## ZrSSe (P3m1)
GW (G0W0 from PBE) results
calculated E_gap: 0.80 eV
experiment: ZrSSe (alloy, P-3m1): band gap 1.32 eV (optical absorption)